Rb2Cd2TeSe2 (C2/m)
functional: r2SCAN+rVV10
volume per atom: 34.7 Å³ per atom

CoFeSb$_4$O$_{12}$ (Cmmm)
functional: r2SCAN+U
volume per atom: 11.4 Å³ per atom

strontium molybdenum hydride (SrMo$_2$H$_8$) (Cm)
functional: r2SCAN
volume per atom: 9.5 Å³ per atom

SrAg2RhF8 (P2/m)
functional: r2SCAN
volume per atom: 14.2 Å³ per atom

intermetallic ScTi$_2$Al$_4$ (I4/mmm)
functional: r2SCAN
volume per atom: 17.5 Å³ per atom

intermetallic CoRu$_3$Ir$_{12}$ (P4/mmm)
functional: r2SCAN
volume per atom: 13.9 Å³ per atom

intermetallic Y$_2$Au$_2$In (P4/mbm)
functional: r2SCAN
volume per atom: 23.4 Å³ per atom

yttrium nickel gallium silicide (Y$_2$Ni$_4$Ga$_3$Si) (P$\bar{4}$m2)
functional: r2SCAN
volume per atom: 15.7 Å³ per atom

intermetallic TiPdPt$_2$ (P4/mmm)
functional: r2SCAN
volume per atom: 14.9 Å³ per atom

thallium lead selenide (Tl$_4$PbSe$_3$) (P4/ncc)
functional: r2SCAN+rVV10
volume per atom: 28.8 Å³ per atom

Pb$_3$Sb$_2$Te$_2$S$_4$ (R$\bar{3}$m)
functional: r2SCAN+rVV10
volume per atom: 27.9 Å³ per atom

lithium cobalt chloride (Li$_4$CoCl$_6$) (Cc)
functional: r2SCAN+U
volume per atom: 22.0 Å³ per atom

Mn$_2$Am$_3$Sb$_3$O$_{14}$ (R$\bar{3}$m)
functional: r2SCAN+U
volume per atom: 12.9 Å³ per atom

RbAgS (Cmcm)
functional: r2SCAN+rVV10
volume per atom: 28.4 Å³ per atom

intermetallic Ti$_2$RhAu (I4/mmm)
functional: r2SCAN
volume per atom: 15.6 Å³ per atom

silver copper ruthenium oxide (AgCuRuO$_4$) (Imma)
functional: r2SCAN+U
volume per atom: 12.2 Å³ per atom

MnSeO3 (P21/c)
functional: r2SCAN+U
volume per atom: 15.0 Å³ per atom
lab value: volume 14.76 Å³/atom (293 K, diffraction)

sodium terbium scandium sulfide (Na$_4$Tb$_3$ScS$_8$) (R$\bar{3}$m)
functional: r2SCAN
volume per atom: 22.2 Å³ per atom

Sr$_2$Co$_2$Ge$_2$N (C2/m)
functional: r2SCAN
volume per atom: 18.8 Å³ per atom

strontium uranium neptunium sulfide (Sr$_2$UNpS$_6$) (P2$_1$/c)
functional: r2SCAN+rVV10
volume per atom: 26.1 Å³ per atom

Na2BaGdF8 (I-4m2)
functional: r2SCAN
volume per atom: 15.2 Å³ per atom

NiPd3Ga4 (R3)
functional: r2SCAN
volume per atom: 14.2 Å³ per atom

hafnium ruthenium germanide (Hf$_2$RuGe$_2$) (P4/mbm)
functional: r2SCAN
volume per atom: 17.0 Å³ per atom

barium magnesium tin sulfide (Ba$_2$MgSnS$_5$) (Cmc2$_1$)
functional: r2SCAN+rVV10
volume per atom: 25.9 Å³ per atom

rubidium magnesium scandium fluoride (RbMgScF$_6$) (Imma)
functional: r2SCAN
volume per atom: 16.2 Å³ per atom

SnO (I4/m)
functional: r2SCAN+rVV10
volume per atom: 21.4 Å³ per atom
lab value: SnO (P4/nmm): volume 18.13 Å³/atom (296 K, diffraction)

RbK(O2)2 (C2/m)
functional: r2SCAN
volume per atom: 18.2 Å³ per atom

rubidium thallium chromium bromide (Rb$_3$TlCr$_2$Br$_9$) (P$\bar{3}$m1)
functional: r2SCAN+U+rVV10
volume per atom: 32.9 Å³ per atom

intermetallic RhPt$_2$ (Cmcm)
functional: r2SCAN
volume per atom: 14.9 Å³ per atom

intermetallic SrPdAu$_4$ (F$\bar{4}$3m)
functional: r2SCAN
volume per atom: 20.1 Å³ per atom

PuCuPO (P4/nmm)
functional: r2SCAN
volume per atom: 14.9 Å³ per atom

sodium chromium protactinium selenide (Na$_3$Cr$_2$PaSe$_6$) (C2/m)
functional: r2SCAN
volume per atom: 23.0 Å³ per atom